Simulation summary

PBEsol gives ordered NbMo1.5W1.5 [R-3m] (2/2 SL) a V/N of 16 A^3/atom.
r2SCAN gives MgGeAsP [I212121] (1 + 1 superlattice) a V/N of 23 A^3/atom.
PET-OMat-S+D3(BJ) (machine-learned potential) gives MgSrCa2Si2 [P21/c] (2/2 SL) a V/N of 26 A^3/atom.
Experimentally, Sb (R-3m) has a volume of 30.21 Å³/atom (299 K, diffraction). PBEsol gives Sb [P6/mmm] a V/N of 28 A^3/atom.
PBE gives Nb2TiTaC2 [P3m1] (2/2 SL) a V/N of 14 A^3/atom.
PBEsol gives PrSbTe [P4/nmm] a V/N of 28 A^3/atom.
PBE+D3(BJ) gives TaSeS [R3m] (2/2 SL) a V/N of 20 A^3/atom.
PBE predicts that Ti2TaNbRu4 [P4/mmm] (2 + 2 superlattice) has a V/N of 15 A^3/atom.
MACE-MPA-0 (machine-learned potential) predicts that AuPt [Cmme] (2/2 SL) has a V/N of 17 A^3/atom.
WC predicts that AlGaInScO6 [R3] (2/2 SL) has a V/N of 11 A^3/atom.
rigid-ion Morse (force field) gives ordered Sn0.5Ge0.5O2 [Cmmm] (1/1 SL) a V/N of 11 A^3/atom.
SevenNet-l3i5 (machine-learned potential) predicts that PdCo3 [Imm2] has a V/N of 12 A^3/atom.
r2SCAN gives ordered Cs0.5Rb0.5Br [P4/mmm] (2/2 SL) a V/N of 38 A^3/atom.
MACE-MPA-0 (machine-learned potential) predicts that Hf2GeSiO8 [Cmmm] has a V/N of 11 A^3/atom.
PBEsol predicts that Zr2SiGeO8 [I-4] has a V/N of 10 A^3/atom.
MACE-MPA-0 (machine-learned potential) predicts that Ga2NAs [P3m1] has a V/N of 17 A^3/atom.